{"formula": "(2×1)-reconstructed Si(100) surface with each dimer capped by one OH and one H and all OH on the same side of the row", "case": "band of the torsion of CH3 bonded to C (mixed with the skeletal bend at Hf bonded to three N and O; skeletal bend at N bonded to two C and Hf; one mode per cell) at the reacting site after the step O-H* + Hf(NEtMe)4 → O-Hf(NEtMe)3* + HNEtMe, 1.2 nm² cell", "xc": "r2SCAN+rVV10", "remark": "the product may have lower forms", "share of the named motion in the band [%]": 25}
{"formula": "CH3NCH* → CH2NCH* + H* on the Si-terminated CoSi2(111) surface", "xc": "harmonic transition-state theory on r2SCAN+rVV10//rev-vdW-DF2", "remark": "the same calculation in rev-vdW-DF2 missed its lab check on barriers", "log10 of the forward rate constant in s⁻¹ (200 °C)": -2.0, "log10 of the forward rate constant in s⁻¹ (300 °C)": 0.4, "log10 of the forward rate constant in s⁻¹ (400 °C)": 2.2, "log10 of the backward rate constant in s⁻¹ (300 °C, per site at unit coverages)": 5.1}
{"formula": "V_O defect in the interface region of a-Al2O3 on a-In3GaZn2O8", "case": "2.1 Å into the amorphous Al2O3 from interface 2, at a site bonded to 2 Al", "xc": "HSE06", "remark": "one site in one model; not converged with the cell's size; a lower structure may be missing; this method missed its lab check", "effective correlation energy U (charge +1) [eV]": -1.48}
{"formula": "N_O defect in a-In-Ga-Zn-O with a cation ratio of In:Ga:Zn = 2:1:3", "case": "at an O site originally bonded to In at 2.10 Å, In at 2.10 Å, Zn at 2.17 Å, In at 2.26 Å", "xc": "DD-PBE0", "remark": "a learned potential made the glass; not checked against measurements, and a related check on crystals missed; one site in one model", "transition level below conduction band (+1/-1) [eV]": 0.84, "transition level above valence band (+1/-1) [eV]": 2.21}
{"formula": "Si-O scission by HF (aqueous, HSQ cluster model SiH3-OSiH3)", "case": "3 further explicit waters, etchant at 1 mol/L, associative path", "xc": "LC-ωPBE-D3(BJ)/SMD//B3LYP-D4", "remark": "this method missed its lab check; no saddle was found, so a constrained structure stands in for it", "Gibbs energy of the third transition state relative to the separated reactants (Si-O breaks, 25 °C) [kJ/mol]": 29.9}
{"formula": "non-crystalline InGaZnO4", "case": "O atom (bonded to 2 In and 1 Ga; 1.52 Å from the defect) at interstitial H (charge +1; as a hydroxyl; nearest metals Ga at 2.5 Å, In at 2.6 Å, In at 2.7 Å, In at 2.9 Å and Ga at 2.9 Å)", "xc": "r2SCAN", "remark": "not checked against measurements; a learned potential made the glass; includes a lasting rearrangement of the glass; without the cell's charged background, about 0.2 eV higher per unit of positive charge; with the core hole its sign may differ", "initial-state O 1s binding-energy shift (relative to its element's mean in the defect-free film) [eV]": -0.16, "initial-state O 1s binding-energy shift (relative to the same atom without the defect) [eV]": 0.48}
{"formula": "hydroxylated (101) surface of α-cristobalite SiO2, 4.9 OH nm⁻², all single silanols", "case": "reaction O-SiH2(NHtBu)* + NH3 → O-SiH2(NH2)* + tBuNH2 (co-reactant's ligand exchange; following O-H* + SiH2(NHtBu)2 → O-SiH2(NHtBu)* + tBuNH2; the grafted Si is bonded to one O of the surface), 1.63 nm² cell", "xc": "ωB97M-V//r2SCAN+rVV10 with a CCSD(T) cluster correction", "remark": "not checked against measurements", "adsorption energy before reaction (negative if bound) [eV]": -0.61, "reaction energy (from the separated reactants to the separated products) [eV]": 0.44}
{"formula": "the reaction cyclo[CH(O)CHCHCHCHCH]* + O* → cyclo[CCHCH(O)CHCHCH]* + OH* on Ir(211)", "xc": "harmonic transition-state theory on rev-vdW-DF2", "remark": "this method missed its lab check on barriers", "log10 of the forward rate constant in s⁻¹ (200 °C, per site at unit coverages)": -1.5, "log10 of the forward rate constant in s⁻¹ (300 °C, per site at unit coverages)": 1.0, "log10 of the forward rate constant in s⁻¹ (400 °C, per site at unit coverages)": 2.7, "log10 of the backward rate constant in s⁻¹ (300 °C, per site at unit coverages)": 5.1}
{"formula": "HF adsorbed on the fluorinated m-ZrO2(-111) surface with a surface F density of 18.0 nm⁻²", "case": "coverage 0.75 per nm², intact", "xc": "RPA@PBEsol//r2SCAN+rVV10", "remark": "not checked against measurements; the surface is metastable, as it has a lower form", "adsorption energy (negative if bound) [eV]": -0.57}
{"formula": "the reaction SiCl2CH2CHCH2* → SiClCH2CHCH2* + Cl* on Ni/Si-terminated NiSi(111)", "xc": "r2SCAN+rVV10//rev-vdW-DF2", "remark": "not checked against measurements; the surface itself rearranges", "reaction energy (each species adsorbed separately) [eV]": -0.68}
{"formula": "unimolecular decomposition of MoFCl5(g) to MoCl5(g) and F(g)", "xc": "B2GP-PLYP-D3(BJ)//ωB97X-D3(BJ)", "remark": "not checked against measurements", "bond dissociation energy at 0 K [eV]": 2.99}
{"formula": "the gas-phase reaction Hf(tBu)(NMe2)3 → HfH(NMe2)3 + Me2C=CH2", "xc": "transition-state theory on ωB97M(2)//PBE0-D3(BJ)", "remark": "not checked against measurements", "log10 of the high-pressure rate constant in s⁻¹ (200 °C)": -3.0, "log10 of the high-pressure rate constant in s⁻¹ (300 °C)": -0.1, "log10 of the high-pressure rate constant in s⁻¹ (400 °C)": 1.9}
{"formula": "fcc Rh(111) surface with one Si adatom per surface cell", "case": "100 Å² surface cell", "xc": "r2SCAN", "remark": "not checked against measurements", "fraction of reflected electrons that keep their in-plane wavevector": 0.69, "fraction of electrons reflected into another band": 0.36}
{"formula": "SrAlGe", "sg": "P-6m2", "expt.": "a = 4.304, c = 4.741 Å (experimental lattice constant quoted from Evans et al.)", "xc": "r2SCAN", "remark": "the lattice has imaginary phonons at 295 K in one or more functionals", "lattice constant a [Å]": 4.298, "lattice constant c [Å]": 4.776}
{"formula": "macedonite (PTO)", "case": "Mo_i defect", "xc": "HSE06", "remark": "this charge state isn't settled", "distance from the Mo atom to its nearest neighbour, O (charge +6) [Å]": 1.89, "distance from the Mo atom to its nearest neighbour, O (charge +5) [Å]": 1.92, "distance from the Mo atom to its nearest neighbour, O (charge +4) [Å]": 1.95, "distance from the Mo atom to its nearest neighbour, O (charge +2) [Å]": 2.02}
{"formula": "adlayer of acac on Al-terminated RuAl(100)", "case": "1.07 nm² cell, acac: acetylacetonate", "xc": "optB88-vdW//rev-vdW-DF2", "remark": "not checked against measurements", "mean formation energy per adsorbate (0.9 per nm², against CH4(g), H2O(g) and H2(g)) [eV]": 2.52, "mean formation energy per adsorbate (2.8 per nm², against CH4(g), H2O(g) and H2(g)) [eV]": 2.36, "mean formation energy per adsorbate (3.7 per nm², against CH4(g), H2O(g) and H2(g)) [eV]": 2.84}
{"formula": "dissociation of adsorbed cyclo[C(C(CH3)2)CHCHC(CH3)CHCH] into cyclo[C(C(CH2)(CH3))CHCHC(CH3)CHCH]* and H* on Ru(10-11)", "xc": "rev-vdW-DF2", "remark": "this method missed its lab check", "activation barrier from the adsorbed reactant [eV]": 0.25}
{"formula": "Si3N4 on polar-face Al0.25Ga0.75N", "case": "Si atom (bonded to 4 N at 1.67 to 1.90 Å; 3.3 Å from the defect's centre; 0.4 Å into the amorphous Si3N4 from the interface at the N face (000-1) of Al0.25Ga0.75N) at an N vacancy (charge +1; 1.4 Å into the amorphous Si3N4 from the interface at the N face (000-1) of Al0.25Ga0.75N) in a stack", "xc": "r2SCAN ΔSCF on HSE06 geometries", "remark": "atoms' shifts narrowly missed their lab check; one small model of the interface; atoms move off their sites; the frozen core made Si's shifts 12% too large in test molecules", "core-level Si 2p binding-energy shift (relative to the mean line inside the amorphous Si3N4 without the defect) [eV]": 0.18}
{"formula": "anatase (titanium dioxide)", "case": "La_Ti defect", "xc": "r2SCAN with HSE06 band edges", "remark": "such peaks were too low in GaN; this method missed its lab check on levels", "emission peak if radiative (electron capture at charge 0) [eV]": 1.23}
{"formula": "adsorbed SiH3OC(CH3)(CHC(CH3)(O)) on Ni(111)", "xc": "RPBE//rev-vdW-DF2", "remark": "the same calculation in rev-vdW-DF2 missed its lab check; a lower, chelated state may have been missed; some starts fell apart, so it may be short-lived", "adsorption energy (negative if bound) [eV]": 0.10, "formation energy (against CH4(g), H2O(g), SiH4(g) and H2(g)) [eV]": 6.31}
{"formula": "bare Cu(111) slab", "case": "tetrakis(dimethylamido)hafnium adsorbed on a full inhibitor layer of 2,2,6,6-tetramethyl-3,5-heptanedione (enol) (bound by Hthd → C11H19O2* + ½ H2; 1.3 per nm²), 1.48 nm² cell", "xc": "rev-vdW-DF2//r2SCAN+rVV10", "remark": "not checked against measurements; the inhibitors move aside, over an unknown barrier", "molecular adsorption energy (negative if bound) [eV]": -0.83}
{"formula": "aqueous equilibrium [B(OH)4]⁻ + C4H6O6 ⇌ [B(C4H4O6)(OH)2]⁻ + 2 H2O", "case": "ligand, in any protonation state: L-tartrate", "xc": "ωB97M-V/SMD//B3LYP-D4 with no outer waters", "remark": "not checked against measurements, and ωB97M-V/SMD's mean absolute error on binding constants is 8.1 log units", "log10 of the equilibrium constant at 25 °C": 10.8, "standard Gibbs energy of reaction at 25 °C [kJ/mol]": -61.4}
{"formula": "the gas-phase dissociative ionization e⁻ + CHF2Br → CF2Br + H⁺ + 2 e⁻", "xc": "CCSD(T)//ωB97X-D3(BJ)", "thermochemical threshold energy at 0 K [eV]": 17.88}
{"formula": "amorphous Al2O3 with 7.2 OH/nm²", "case": "reaction O-H* + Mo(NMe2)4 → O-Mo(NMe2)3* + HNMe2 (Mo(NMe2)4 = tetrakis(dimethylamido)molybdenum) at a full inhibitor layer of bis(dimethylamino)dimethylsilane (bound by SiMe2(NMe2)2 + H* → SiC4H12N* + C2H7N; 1.8 per nm²), less one molecule per cell,, 1.11 nm² cell", "xc": "r2SCAN+rVV10", "remark": "an unconfirmed saddle; one patch of a glass that a learned potential made; the slab has a lower form", "reacting H-N distance at the transition state [Å]": 1.54, "reacting Mo-O distance at the transition state [Å]": 2.50, "reacting O-H distance at the transition state (shortest of 3) [Å]": 1.05, "reacting O-H distance at the transition state (longest of 3) [Å]": 1.42, "reacting Mo-N distance at the transition state [Å]": 2.09}